First-principles data

DD-RSH-CAM predicts that MgSnSSe (P63mc, hexagonal) has an onset of strong absorption (10 per μm) of 2.962 eV, a reflectance at 589 nm of 23.62 %, a refractive index at 589 nm of 2.891, an extinction coefficient at 589 nm of 0.000, a refractive index at 193 nm of 1.657 and an extinction coefficient at 193 nm of 1.686.
rMS-RPBEl gives Nb2In (Cmcm, orthorhombic) a density of states within about 0.2 eV of the Fermi level of 0.611 states/eV per atom.
HSE06 gives Rb4KNaAs2 (P-6m2, hexagonal) a calculated smallest direct gap of 0.577 eV.
SCC-DFTB+LJ (tight binding) gives C40H24S2 (P-1, triclinic) (at 1 GPa) a calculated smallest direct gap of 0.995 eV. In experiments on C40H24S2 (P-1), the optical gap is 1.81 eV (film, UV-vis absorption onset).
r²SCAN gives Cu6Ga (R-3m, rhombohedral) a density of 9.012 g/cm³, a mean distance to the nearest neighbour of 2.467 Å, a lattice constant a of 4.064 Å, a lattice constant c of 17.43 Å and a mean distance from the Ga site to its 8 nearest neighbours of 2.494 Å.
r²SCAN predicts that MoPd3 (R-3m, rhombohedral) has a density of states within about 0.2 eV of the Fermi level of 1.034 states/eV per atom, a mean Fermi velocity of 3.791 10⁵ m/s, a shear modulus (Hill average) of 55.71 GPa, a Young's modulus (Hill average) of 153.4 GPa, an elastic constant C11 of 299.0 GPa and an elastic constant C12 of 212.4 GPa.
MEAM (force field) predicts that Co3Pt (I4/mmm, tetragonal) (-3% uniaxial strain along [001]) has an energy relative to the unstrained cell of 5.410 meV/atom and a uniaxial stress, positive in tension of -4.485 GPa.
r2SCAN+D3(BJ)-ATM gives C5H6N2O5 (P-1) a hole mass (harmonic mean over directions) of 2.249 m_e.